First-principles data

- trigonal AgGaP2Se6 (space group P-31c, No. 163): rev-vdW-DF2 mean atomic volume 23.6 Å^3/atom; vs experiment: volume 23.44 Å³/atom (diffraction)
- CaMg2CdTe3Se (space group Fmm2): PET-OMat-S (machine-learned potential) mean atomic volume 27.7 Å^3/atom
- La4Y4SnGe3S2 (space group Amm2): MACE-MPA-0 (machine-learned potential) mean atomic volume 29.5 Å^3/atom
- Rb2CaMgSb2 (space group P-4m2): PBEsol mean atomic volume 36.3 Å^3/atom
- LaAu6Si2 (space group P4/mmm): CHGNet 0.3.0 (machine-learned potential) mean atomic volume 19.3 Å^3/atom
- MgGeO3 (space group R3), R3 order with 62% unlike pairs: SevenNet-0 (machine-learned potential) mean atomic volume 10.1 Å^3/atom; vs experiment: MgGeO3 (C2/c): volume 10.88 Å³/atom (293 K, diffraction)
- TiTaRh5Pt (space group Pmm2): BLYP mean atomic volume 15.4 Å^3/atom
- rhombohedral PbSn4S5 (space group R-3m, No. 166), ε_[0001] = +2.4%, uniaxial: PBEsol mean atomic volume 24.2 Å^3/atom
- NbSn3S5Se3 (space group Cm), at 2 GPa: PET-MAD-S 1.6 (machine-learned potential) mean atomic volume 23.8 Å^3/atom
- orthorhombic SnClI (space group Pnma, No. 62), ε_[010] = +1%, uniaxial: rev-vdW-DF2 mean atomic volume 31.1 Å^3/atom
- Pt2GaS3 (space group Cm): r2SCAN mean atomic volume 19.3 Å^3/atom
- monoclinic Y6Ag4AlGa (space group C2/m, No. 12): r2SCAN mean atomic volume 23.7 Å^3/atom
- tetragonal IrNiCuAl (space group P4mm, No. 99): PBEsol mean atomic volume 12.3 Å^3/atom
- orthorhombic MoPd (space group Pmma, No. 51), (100) biaxial strain, ε = +1.5%: EAM (force field) mean atomic volume 16.7 Å^3/atom
- monoclinic Hf2TiSe6 (space group C2/m, No. 12), ε_[010] = -1%, uniaxial: r2SCAN+D3(BJ) mean atomic volume 23.9 Å^3/atom
- monoclinic Pd5Si (space group C2/m, No. 12): PBEsol mean atomic volume 14.2 Å^3/atom
- monoclinic Sc4GeSe3 (space group P2/c, No. 13), (001) biaxial strain, ε = -2%: PBEsol mean atomic volume 19.4 Å^3/atom
- BaBiN3 (space group Pm-3m): TM mean atomic volume 16.8 Å^3/atom
- normal spinel Mg2TiO4 (space group Fd-3m): rigid-ion Morse (force field) mean atomic volume 10.8 Å^3/atom
- rhombohedral Pb3Zn2STe4 (space group R3m, No. 160): optPBE-vdW mean atomic volume 31.8 Å^3/atom
- cubic SrNbF6 (space group Fm-3m, No. 225), ε_[110] = -3.6%, uniaxial: LDA mean atomic volume 20.0 Å^3/atom
- rhombohedral Sc4AuNi2Zn (space group R-3m, No. 166): r2SCAN+rVV10 mean atomic volume 17.1 Å^3/atom
- trigonal B4P2NSb (space group P3m1, No. 156): r2SCAN mean atomic volume 11.9 Å^3/atom
- zircon ScVO4, (110) biaxial strain, ε = -1.5%: MACE-MPA-0 (machine-learned potential) mean atomic volume 12.1 Å^3/atom; vs experiment: unstrained ScVO4 (I41/amd): volume 11.72 Å³/atom (diffraction)